Computed values

With DFT-PBE, we obtain for GaScO3 (R3c) a lattice constant a of 5.229 Å, a lattice constant c of 13.96 Å, a density of 4.902 g/cm³, a mean distance to the nearest neighbour of 1.980 Å and a shortest distance between two atoms of 1.954 Å.

Calculations on ZrCd2 (Fd-3m) with DFT-PBE yield a lattice constant a of 8.002 Å.

With DFT-PBEsol, we obtain for Ni2GeSi (P21/m) a lattice constant a of 5.180 Å, a lattice constant b of 3.415 Å, a lattice constant c of 5.642 Å, a density of 7.257 g/cm³, a mean distance to the nearest neighbour of 2.291 Å and a β of the conventional cell of 90.07 °.

With DFT-PBEsol, we obtain for the Cd_Cu defect in delafossite YCuO2 (R-3m) (25% Cd substitution) a lattice constant a of 3.516 Å, a lattice constant c of 17.26 Å, a mean distance from the doped site to its 2 nearest neighbours of 2.162 Å and a change in volume per atom of 2.447 %.

Calculations on O substituting for Si in diamond cubic Si (Fd-3m) (1 in 54) with DFT-r2SCAN yield a lattice constant a of 5.415 Å, a mean distance from the doped site to its 4 nearest neighbours of 2.224 Å and a change in volume per atom of -1.433 %.

Calculations on the Si_B defect (next to 1 N) in B2NP (R3m) (substituted fraction x = 1/14) with DFT-PBEsol yield a lattice constant a of 2.926 Å, a lattice constant c of 14.65 Å, a mean distance from the doped site to its nearest neighbour of 1.750 Å and a change in volume per atom of 3.947 %.

Calculations on the P_S defect in 2H-SnS2 (substituted fraction x = 1/18) with PBE+D3(BJ) yield a lattice constant a of 3.692 Å, a lattice constant c of 5.554 Å, a mean distance from the doped site to its 3 nearest neighbours of 2.593 Å and a change in volume per atom of -2.566 %.

In the lab, Mn3O4 (I41/amd) shows a = 5.76, c = 9.41 Å (hausmannite). Calculations on tetragonal spinel Mn3O4 with DFT-PBE (remark: not the ground state) yield a lattice constant a of 5.819 Å and a lattice constant c of 9.613 Å.

Calculations on Ge substituting for Sb (next to 2 Ga and 2 In) in InGa2AlSb4 (Pmm2) (25% Ge) with DFT-r2SCAN yield a lattice constant a of 4.249 Å, a lattice constant b of 4.307 Å, a lattice constant c of 12.64 Å, a mean distance from the doped site to its 4 nearest neighbours of 2.576 Å and a change in volume per atom of -5.225 %.

Calculations on InGa2N3 (P63mc) with DFT-PBEsol yield a lattice constant a of 3.292 Å and a lattice constant c of 16.21 Å.

Calculations on the Si_Al defect in AlScN2 (P3m1) (25% Si substitution) with DFT-PBE yield a lattice constant a of 3.295 Å, a lattice constant c of 5.327 Å, a mean distance from the doped site to its 4 nearest neighbours of 1.823 Å and a change in volume per atom of -0.578 %.

Calculations on the Au_Mg defect in rutile MgF2 (substituted fraction x = 1/8) with DFT-PBEsol yield a lattice constant a of 4.675 Å, a lattice constant c of 3.149 Å, a mean distance from the doped site to its 6 nearest neighbours of 2.235 Å and a change in volume per atom of 5.248 %.

Calculations on BaEuSi4 (P-3m1) with DFT-PBE yield a lattice constant a of 4.038 Å and a lattice constant c of 9.825 Å.

Calculations on the Ge_Ga defect in CuPt-ordered AlGaAs2 (R3m) (substituted fraction x = 1/7) with DFT-r2SCAN yield a lattice constant a of 4.021 Å, a lattice constant c of 19.77 Å, a mean distance from the doped site to its 4 nearest neighbours of 2.505 Å and a change in volume per atom of 1.090 %.

Calculations on Cr2MoGe6 (C222) with DFT-PBE yield a lattice constant a of 4.764 Å, a lattice constant b of 8.220 Å and a lattice constant c of 6.682 Å.

With DFT-PBE, we obtain for the Al_Sn defect in SnSi2Ge3 (P3m1) (substituted fraction x = 1/4) a lattice constant a of 4.046 Å, a lattice constant c of 10.11 Å, a mean distance from the doped site to its 4 nearest neighbours of 2.469 Å and a change in volume per atom of -2.317 %.

Measurements on Bi2ZnBa2 (Ibam) find a = 7.28, b = 14.325, c = 7.089 Å (200 K, diffraction, on the paper's own axes). Calculations on Bi2ZnBa2 (Ibam) with DFT-PBE yield a lattice constant a of 7.401 Å, a lattice constant b of 14.56 Å, a lattice constant c of 7.209 Å, a density of 6.482 g/cm³, a mean distance to the nearest neighbour of 3.109 Å and a mean distance from Bi to its 2 nearest neighbours of 2.896 Å.

With DFT-r2SCAN, we obtain for Al substituting for Pb in Au2Pb (Fd-3m) (1 in 8) a lattice constant a of 8.004 Å, a mean distance from the doped site to its 16 nearest neighbours of 3.306 Å and a change in volume per atom of -1.508 %.

As measured, Pd2LaGe2 (I4/mmm) has a = 4.338, c = 10.063 Å (CeAl2Ga2 type). With DFT-PBE, we obtain for Pd2LaGe2 (I4/mmm) a lattice constant a of 4.410 Å, a lattice constant c of 10.20 Å, a density of 8.326 g/cm³, a mean distance to the nearest neighbour of 2.708 Å and a shortest distance between two atoms of 2.536 Å.

Calculations on Ni4Pd3Pt2Fe3 (P2/m) with DFT-PBEsol yield a lattice constant a of 5.267 Å, a lattice constant b of 3.660 Å, a lattice constant c of 8.297 Å and a β of the conventional cell of 107.8 °.

Calculations on Sb substituting for Ge in MgGe2Br6 (P-3m1) (1 in 8) with rVV10 yield a lattice constant a of 4.026 Å, a lattice constant c of 18.89 Å, a mean distance from the doped site to its 6 nearest neighbours of 2.958 Å and a change in volume per atom of 1.565 %.

Calculations on the Cl_S defect in cinnabar (HgS) (substituted fraction x = 1/12) with PBE+D3(BJ) yield a lattice constant a of 4.151 Å, a lattice constant c of 9.564 Å, a mean distance from the doped site to its 2 nearest neighbours of 2.674 Å and a change in volume per atom of 0.329 %.

Calculations on the In_Sn defect in SnSi5 (I-4m2) (substituted fraction x = 1/5) with DFT-PBEsol yield a lattice constant a of 3.938 Å, a lattice constant c of 17.13 Å, a mean distance from the doped site to its 4 nearest neighbours of 2.540 Å and a change in volume per atom of -0.117 %.

In experiments on PbLi3 (Fm-3m), a = 6.687 Å (β-Li3Bi type, X-ray diffraction). Calculations on PbLi3 (Fm-3m) with DFT-PBEsol yield a lattice constant a of 6.605 Å.

Calculations on the Se_P defect in SnCdPSb (R3m) (substituted fraction x = 1/7) with DFT-PBE yield a lattice constant a of 4.458 Å, a lattice constant c of 21.98 Å, a mean distance from the doped site to its 4 nearest neighbours of 2.782 Å and a change in volume per atom of 1.374 %.

With DFT-PBEsol, we obtain for the Ta_Nb defect in NbTi2N3 (I4/mmm) (substituted fraction x = 1/5) a lattice constant a of 3.025 Å, a lattice constant c of 12.79 Å, a mean distance from the doped site to its 6 nearest neighbours of 2.117 Å and a change in volume per atom of 0.062 %.

Calculations on the Au_Pt defect in PtRhW6 (P4/mmm) (substituted fraction x = 1/4) with DFT-PBEsol yield a lattice constant a of 3.947 Å, a lattice constant c of 7.877 Å, a mean distance from the doped site to its 12 nearest neighbours of 2.810 Å and a change in volume per atom of 0.262 %.

Calculations on the C_Ga defect in GaS (R-3m) (12.5% C substitution) with r²SCAN+D3(BJ) yield a lattice constant a of 3.552 Å, a lattice constant c of 22.60 Å, a mean distance from the doped site to its 4 nearest neighbours of 1.994 Å and a change in volume per atom of -4.579 %.

Calculations on the Si_Ga defect in GaCuI4 (C2/m) (16.7% Si substitution) with PBE+D3(BJ) yield a lattice constant a of 13.53 Å, a lattice constant b of 3.964 Å, a lattice constant c of 6.963 Å, a mean distance from the doped site to its 6 nearest neighbours of 2.874 Å and a change in volume per atom of 0.089 %.

With DFT-PBEsol, we obtain for Cu2Ag3Cl5 (C2/m) a lattice constant a of 13.17 Å, a lattice constant b of 4.107 Å, a lattice constant c of 8.887 Å, a density of 4.918 g/cm³, a mean distance to the nearest neighbour of 2.392 Å and a β of the conventional cell of 118.1 °.

With DFT-r2SCAN, we obtain for AlGa4Sb5 (Imm2) a lattice constant a of 4.350 Å, a lattice constant b of 21.73 Å, a lattice constant c of 6.136 Å, a density of 5.238 g/cm³, a mean distance to the nearest neighbour of 2.658 Å and a shortest distance between two atoms of 2.656 Å.

Calculations on InMo6Se8 Chevrel phase with DFT-PBEsol yield a lattice constant a of 9.420 Å and a lattice constant c of 11.91 Å.